DFT results

crystal, symmetry, case, method, remark, result, experimental value
LiMoOsAl, F-43m, -, HSE06, -, calculated band gap Eg 0.00 eV, -
Fr2CdH4, I4/mmm, -, HSE06, without LO-TO splitting, top zone-centre optical mode 1076 1/cm, -
InTiGa2, P4/mmm, -, PBEsol+DMFT, -, maximum PM-phase persistent d-shell moment 0.173 Bohr magnetons; largest instantaneous d-shell moment m_inst 1.658 Bohr magnetons; quasiparticle mass enhancement 1.145, -
β-Pt2Si, -, -, r²SCAN, -, mass density 15.90 g/cm³; mean nearest-neighbour (NN) spacing 2.410 Å; lattice constant a 6.475 Å; c-axis length 3.610 Å; average distance from the Pt site to the atoms in its nearest-neighbour shell 2.764 Å, "density 16.271 g/cm³ (β, Fe2P type, X-ray density), a = 6.436, c = 3.569 Å (β, Fe2P type)"
BaPdSn, P63/mmc, -, MACE-MPA-0 (machine-learned potential), -, frequency of the lowest Γ-point optical mode (negative values denote imaginary frequencies) 32.27 1/cm, -
CaPbHf2O6, Imm2, -, HSE06, -, calculated band gap Eg 4.48 eV, -
Co2WSi2, Fmmm, -, AM05, -, volume per atom 12.1 Å³ per atom, -
Fe2Co, P-3m1, -3% biaxial strain in the (0001) plane, r²SCAN+rVV10, -, D(E) averaged from about 0.2 eV below to about 0.2 eV above EF 0.297 states/eV per atom; electron spin polarization in an energy window around EF -18.77 %; highest spin moment of any atom 2.929 Bohr magnetons, -
ZnCrF6, R-3, +1.2% [0001] uniaxial strain, r²SCAN, -, highest spin moment of any atom 1.734 Bohr magnetons; strain energy 0.384 meV per atom; uniaxial stress σ (positive in tension) 0.867 GPa, -
Sn3GeO8, P-4m2, +2% biaxial strain in the (110) plane, PET-OMat-S+D3(BJ) (machine-learned potential), -, strain energy 5.884 meV per atom; avg. in-plane stress (+ = tension) 3.529 GPa, -
Cs2CdO2, I4/mmm, cell parameters taken from Rb2CdO2, PBEsol+D3(BJ), -, calculated minimum direct band gap 1.892 eV, -
FePb3SeTe3, R3m, -, PBEsol, not the ground state, magnetic moment 0.49 μB per atom, -
CaCu2SiS4, I-42m, +0.8% [100] uniaxial strain, PBEsol, without LO-TO splitting, top zone-centre optical mode 510 1/cm, -
CaSiO3, P212121, -, PBEsol, -, E_f -3.03 eV per atom, "CaSiO3 (phase not stated): formation enthalpy -1634.9 kJ/mol (single crystal, 298 K)"
Na2LiInBr2Cl4, P1, -0.8% [100] uniaxial strain, LDA, -, volume per atom 24.3 Å³ per atom, -
Ag4InSn3Sb4, Pm, -, SG4, -, volume per atom 22.9 Å³ per atom, -
Mg2CdHgTe4, P3m1, -, SevenNet-l3i5+D3(BJ) (machine-learned potential), without LO-TO splitting, top zone-centre optical mode 243 1/cm, -
MgPtPd2, P4/mmm, (001) in-plane biaxial strain of -1%, vdW-DF-cx, -, frequency of the lowest Γ-point optical mode (negative values denote imaginary frequencies) 128.8 1/cm, -
Al4PAs3, C2/m, -, AM05, -, D(E) averaged from about 0.4 eV below to about 0.4 eV above EF 0.346 states/eV per atom, -
Rb2RuBr6, Fm-3m, -, PBEsol, without LO-TO splitting, top zone-centre optical mode 244 1/cm, -
InAl2P2As, P3m1, +4.5% biaxial strain in the (10-10) plane, r²SCAN, -, strain energy 42.32 meV per atom; avg. in-plane stress (+ = tension) 6.258 GPa, -
NaAg2InCl6, R3, -, HSE06, -, volume per atom 24.9 Å³ per atom, -
K2ThCu2S4, C2/m, -, TM, -, calculated band gap Eg 1.09 eV, "optical gap 2.17 eV (at an unstated temperature, by optical spectroscopy)"
Sn3S5Se, P31m, -, TASK, -, average electron effective mass 0.46 m₀, -